Y$_{3}$PbC (Pm-3m) was studied in r2SCAN+rVV10, where its cell volume per atom equals 23.4 Å³ per atom.
Measurements on Ba2CuO2I (P21/m) find a volume of 28.10 Å³/atom (diffraction). Ba$_{2}$CuO$_{2}$I (C2/m) was studied in PBE, where its cell volume per atom equals 31.3 Å³ per atom.